Calculations on the (110) surface plane of Ru3Ta2La (P4/mmm) (4.4 Å film) with HSEsol+SOC yield a calculated energy band gap of 0.00 eV.

Calculations on a neutral aluminum-on-nickel antisite in Al4NiRh3 (P4/mmm) (32-atom cell, from the pure elements) with DFT (LDA) (remark: doubtful: it includes the strain energy of another functional's geometry) yield an energy of formation of 1.53 eV.

Calculations on a neutral H interstitial in Al3BN2P2 (P3m1) (32-atom cell) with DFT (r2SCAN) yield a density of states N(E) averaged over approximately EF ± 0.4 eV of 0.052 states/eV per atom.

With DFT (r2SCAN), we obtain for Zr substituting for In in ZnInAlTe4 (I-4) (1 in 5) a length of lattice vector a of 6.240 Å, a cell length c of 11.90 Å, a mean dopant-site bond length (CN = 4) of 2.815 Å and a relative change in volume per atom of 0.621 %.

With DFT (r2SCAN), we obtain for CsH (P-6m2) a length of lattice vector a of 4.314 Å and a cell length c of 3.935 Å.

In experiments on HgTe (F-43m), the volume is 34.01 Å³/atom (diffraction). Calculations on wurtzite mercury telluride (P6_3mc) with Stillinger-Weber (force field) yield an average volume per atom of 33.7 Å^3/atom.

Calculations on a neutral copper-on-silver antisite in Cu2AgMg (I-4m2) (32-atom cell) with DFT (r2SCAN) yield a mean outward NN displacement Δr around the defect of -0.065 Å and a maximum change in position of a host atom of 0.093 Å.

Calculations on Sb substituting for Bi in CsBiO2 (C2/c) (1 in 8) with MACE-MPA-0 (machine-learned potential) yield a substitution energy E_sub of -0.68 eV.

As measured, undoped HfO2 (phase not stated) has a band gap of 5.68 eV (approximate value). With GW (G₀W₀@r²SCAN), we obtain for bromine on the oxygen site (3-fold site) in hafnium oxide (Pca2_1) (1 in 16) a calculated largest energy gap near the Fermi level of 3.576 eV and a calculated energy gap between occupied and unoccupied states of 1.282 eV.

Calculations on SnCr6Si (Pm-3) with MACE-MPA-0 (machine-learned potential) yield an average volume per atom of 12.4 Å^3/atom.

Calculations on the (10-10) surface of Sc4IrCu2Zn (R-3m) (6.6 Å film) with N12 (remark: doubtful: it includes the strain energy of another functional's geometry) yield a specific surface energy of 1.69 J/m2.

With r²SCAN+D3(BJ)-ATM, we obtain for AlZn7 (P-6m2) a density of states N(E) averaged over approximately EF ± 0.4 eV of 0.190 states/eV per atom.

Calculations on aluminum on the tin site in SnLaMg (P6_3/mmc) (1 in 12) with DFT (PBEsol) yield a substitution energy E_sub of 1.20 eV.

With DFT (PBEsol), we obtain for a slab model of the (010) surface of Zn5Co2La (about 7 Å thick (on the ordered crystal's own axes), with Ga for the outermost Zn) a work function Φ of 4.14 eV.

Calculations on the (010) surface plane of Ni3K2Se4 (Fddd) (5.2 Å film) with HISS (remark: doubtful: it includes the strain energy of another functional's geometry) yield a specific surface energy of 0.89 J/m2.

Calculations on a slab model of the (10-10) surface of Au4Y2Mg3 (about 8 Å thick (on the ordered crystal's own axes), with Ag for the outermost Au) with rMGGAC (remark: doubtful) yield a density of states N(E) averaged over approximately EF ± 0.2 eV of 0.520 states/eV per atom.

Calculations on Ga2Ag3Sr (C2/m) with DFT (PBEsol) yield a density of states N(E) averaged over approximately EF ± 0.4 eV of 0.442 states/eV per atom, an isotropic shear modulus μ (Hill approximation) of 19.09 GPa, an E_VRH of 52.12 GPa, a Poisson's ratio νH in the Hill approximation of 0.365, a polycrystalline longitudinal sound velocity of 3.490 km/s and a shear sound speed (polycrystalline) of 1.611 km/s.

Calculations on Rb2Se5 (C2/m) with DFT (r2SCAN) yield a formation energy from the elements of -0.70 eV/atom.

Calculations on niobium on the tantalum site (site 2 of 3) in Ta5TiC3 (R3) (1 in 20) with hybrid DFT (HSE06) yield a substitution energy E_sub of 0.20 eV.

With HISS, we obtain for the (11-20) surface of Pb2SnSSe2 (P-3m1) (4.2 Å film) (remark: doubtful: it includes the strain energy of another functional's geometry) a specific surface energy of 0.15 J/m2.

With DFT (LDA), we obtain for the (11-20) surface plane of MoTi3C3N (R3m) (6.0 Å film) a calculated energy band gap of 0.00 eV.

With SevenNet-l3i5 (machine-learned potential), we obtain for a neutral O vacancy (6-fold site) in SrNbO3 (I4/mcm) (40-atom cell, from the pure elements) an energy of formation of 5.88 eV.

Calculations on the (110) surface plane of IrSr2 (Fm-3m) (7.6 Å film) with v2-sregTM yield a work function Φ of 2.93 eV.

Calculations on a neutral silver-on-rhodium antisite in AgRh3Ba8 (R-3m) (24-atom cell) with HSE12 yield a density of states N(E) averaged over approximately EF ± 0.4 eV of 0.501 states/eV per atom.